Simulation summary

With r2SCANh, we obtain for BeTiN$_{2}$ in Pnma an atomic volume of 8.9 Å^3/atom.
With DFT (r2SCAN), we obtain for NiCu$_{2}$ in Immm an atomic volume of 11.0 Å^3/atom.
When Sr2GeSe4 (Ama2) is measured, the band gap is 2.0 eV (optical). With G0W0@r2SCAN, we obtain for Sr$_{2}$GeSe$_{4}$ in Ama2 (start: r²SCAN) a minimum over k of E$_{c}$(k) − E$_{v}$(k) in r2SCAN-based G0W0 of 3.32 eV and an offset of the smallest direct gap above the band gap in G0W0 starting from r2SCAN of 0.00 eV.
Calculations on Sc2IrGe2 in C2/m with DFT (r2SCAN) yield a formation energy per atom of -0.95 eV per atom.
Calculations on Ti$_{3}$NbAl$_{2}$ in I4/mmm with DFT (r2SCAN) yield a formation energy per atom of -0.33 eV per atom.
With r2SCAN+rVV10, we obtain for CdPtF$_{6}$ in R$\bar{3}$ a bulk modulus of 44 GPa.
Calculations on Na$_{2}$PtAs$_{2}$ in Cmcm with r2SCAN+rVV10 yield a crystallographic density D$_{x}$ of 5.92 g/cc, a cohesive energy (E$_{coh}$) of 3.40 eV per atom and a density of states at the Fermi energy of 0.25 per eV per atom.
With DFT (r2SCAN), we obtain for Y$_{3}$Fe$_{2}$S$_{8}$ in R$\bar{3}$m a crystallographic density D$_{x}$ of 3.38 g/cc, an E$_{hull}$ (compound itself excluded from the hull) of 215 meV per atom, a cohesive energy (E$_{coh}$) of 4.88 eV per atom and a density of states at the Fermi energy of 0.43 per eV per atom.
Measurements on Li2O2 (P63/mmc) find a bulk modulus of 94.77 GPa (powder, synchrotron XRD in a diamond anvil cell to 57 GPa). With DFT (r2SCAN), we obtain for hexagonal lithium peroxide in P6$_{3}$/mmc a bulk modulus of 81 GPa.
In experiments on Fe2O(PO4) (Pnma), the ordered moment is 4.22 μB (for Fe, the larger of two iron sites, at 12.1 K). Calculations on β-Fe$_{2}$O(PO$_{4}$) with r2SCAN+U yield a maximum on-site magnetic moment of 3.79 μB, a μ_0M_s of 0.00 T and an E(lowest non-FM order) − E(FM) of -58 meV per magnetic atom.
Calculations on KBaMgF$_{5}$ in P4/nmm with hybrid DFT (HSE06) yield a calculated minimum vertical gap between the valence and conduction bands of 8.33 eV.
With r2SCAN+U, we obtain for Bi2CoHfO6 in Pc a net magnetization of 0.00 μB per atom.
Calculations on Ba$_{3}$La$_{4}$O$_{9}$ in R3 with DFT (r2SCAN) yield a formation energy per atom of -3.29 eV per atom.
Calculations on ScCrReB6 in Pmma with DFT (PBE) yield a maximum on-site magnetic moment of 1.58 μB, a μ_0M_s of 0.23 T, an absolute spin polarisation at the Fermi level of 22 % and an E(lowest non-FM order) − E(FM) of 7 meV per magnetic atom.
With DFT (r2SCAN), we obtain for TlRuO$_{3}$ in P$\bar{3}$1m a net magnetization of 0.00 μB per atom.
Calculations on SrSb$_{2}$ in P2$_{1}$/m with DFT (r2SCAN) yield a net magnetization of 0.00 μB per atom.